- α-ditantalum carbide: r²SCANh formation energy -0.75 eV per atom [lab value: formation enthalpy = -197.6 kJ/mol (α, hexagonal, 298 K)]
- VCu2RbS4 in No. 40, on the r2SCAN structure: HISS calculated least direct gap 2.55 eV [lab value: band gap = 1.45 eV (optical measurement)]
- HgGdCsSe3 in No. 63: PBE spin moment of Gd 6.89 μB
- monoclinic tungstia in No. 14: rVV10 (remark: it relaxed far from the starting structure) volume 13.5 Å³ per atom [lab value: volume = 13.22 Å³/atom (diffraction)]
- K3Cr2P3S12 in P21/c, on the r2SCAN+rVV10 structure: LAK calculated least direct gap 2.44 eV
- SnGeS3 in No. 14: r²SCAN+rVV10, corrected for spin-orbit coupling calculated band gap 1.64 eV [lab value: band gap = 2.23 eV]
- In2Li2GeSe6 in No. 9: PBE+D3 lattice constant a 12.682 Å, lattice constant b 7.363 Å, lattice constant c 12.652 Å, cell angle β 110.57 degrees [lab value: a = 12.723, b = 7.453, c = 12.67 Å (single crystal, 296 K, single-crystal diffraction, on the paper's own axes)]
- zircon-type neodymium orthovanadate: BLYP (remark: the highest polar mode's) TO phonon at Γ 763 cm⁻¹
- wurtzite ZnS in P63mc: MS2 volume 19.5 Å³ per atom [lab value: volume = 19.81 Å³/atom (diffraction)]
- palladium monoselenide (PdSe) in No. 135: r²SCAN+D4 formation energy -0.41 eV per atom
- Ba4Ge3S9Cl2 in No. 173: r²SCAN+rVV10 formation energy -1.63 eV per atom
- Pr2Te4O11 in No. 15: SCAN formation energy -1.98 eV per atom
- tetragonal spinel lithium zinc niobate in No. 95: HSE06+D3 static dielectric constant 15.2 [lab value: static permittivity = 14.6 (powder, microwave resonance at 8.7 GHz)]
- barium manganese tetrafluoride (BaMnF4) in No. 36: revPBE elastic constant C33 66.6 GPa, elastic constant C44 11.7 GPa, elastic constant C66 17.1 GPa
- brownmillerite Co2Sr2O5 in No. 46: r²SCAN isotropic shear modulus 46.0 GPa, isotropic Young's modulus 120 GPa, isotropic Poisson's ratio 0.310, elastic constant C11 150 GPa, elastic constant C12 87.1 GPa, elastic constant C13 70.7 GPa
- 1T-ZrS2 in P-3m1: B3LYP (remark: it relaxed far from the starting structure; of the electrons alone, at long wavelengths) refractive index 2.13, birefringence 0.974 [lab value: refractive index = 1.74 (along c)]
- Cs2KMnF6 in Fm-3m: vdW-DF2 spin moment of Mn 3.19 μB
- Zn2Ca in No. 74: HSEsol elastic constant C33 72.9 GPa, elastic constant C44 23.8 GPa, elastic constant C66 19.0 GPa
- alpha-aluminum(III) oxide in No. 167, on the r2SCAN+D4 structure: r²SCAN electronic permittivity 3.05 [lab value: electronic permittivity = 3.1 (single crystal, 300 K)]
- TmAu3 in Pmmn: vdW-DF-cx formation energy -0.77 eV per atom
- calcium gadolinium oxoborate (Ca4GdO(BO3)3) in No. 8: optB88-vdW net magnetic moment 0.39 μB per atom
- C14 Cr2Ti: r²SCAN+D3 formation energy 0.09 eV per atom
- rocksalt sodium bromide, on the r2SCAN+rVV10 structure: G0W0@PBE calculated least direct gap 6.91 eV [lab value: optical gap = 6.7 eV (lowest absorption peak)]
- KPb2Cl5 in P21/c: r²SCAN (remark: it relaxed far from the starting structure) volume 27.8 Å³ per atom [lab value: volume = 27.44 Å³/atom (diffraction)]